According to DFT-HSE06, ordered YNi2SiAs0.5P0.5 in Amm2 has a density of electronic states g(E) within roughly 0.4 eV on either side of the Fermi level of 0.315 states/eV per atom and a frequency of the highest optical mode at Γ in the computed cell of 384.6 1/cm.
According to DFT-PBEsol, ScYO3 in R-3 (remark: without LO-TO splitting) has an ω_max(Γ) of 610 1/cm.
According to PET-OMat-S (machine-learned potential), ordered Hg0.25Zn0.75Se0.25Te0.75 in Pmm2 has a formation energy of -0.4 eV atom⁻¹.
According to DFT-r2SCAN, VMnIrPt in Pmmm (remark: doubtful) has a formation energy of -0.6 eV atom⁻¹.
At the HSE06+D3 level, ZnI2 in P-3m1 (remark: without LO-TO splitting) shows an ω_max(Γ) of 160 1/cm.
At the r2SCAN+rVV10 level, germanium ditelluride in I4/mmm (lattice parameters set to SnTe2 values) (remark: without LO-TO splitting) shows an ω_max(Γ) of 183 1/cm.
At the DFT (LDA) level, Ni2CuAl4 in I4/mmm (lattice parameters set to Ni2CuZn4 values) shows a magnetic moment per atom of 0.0 μ_B/atom.
At the MS2 level, wurtzite aluminium arsenide (at 4 GPa) shows a mean atomic volume of 22 A^3/atom. Experiment gives AlAs (F-43m) at ambient pressure a volume of 22.67 Å³/atom (diffraction).
At the DFT-HSE06 level, ScYTa2O8 in P2 shows a mean atomic volume of 12 A^3/atom.
At the DFT-PBEsol level, La6MnZnN2 in I4/mmm (+1.2% biaxial strain in the (110) plane) shows a cell length a of 5.360 angstrom, a c-axis length of 16.36 angstrom, a density ρ of 6.936 g/cm³, a nearest-neighbor distance averaged over all atoms of 2.601 angstrom, a minimum first-shell distance around Zn of 3.178 angstrom and a maximum distance from Zn to its first-shell neighbors of 3.178 angstrom.
At the PET-MAD-S 1.6 (machine-learned potential) level, WIr3O8 in R-3 shows a mean atomic volume of 10 A^3/atom.
According to DFT-PBEsol, Cu3PtCd8 in Pm-3m has a longitudinal wave speed cL in a polycrystal of 3.164 km s⁻¹, a polycrystalline transverse sound velocity of 1.019 km s⁻¹ and a Debye temperature ΘD from the average sound velocity of 127.5 K.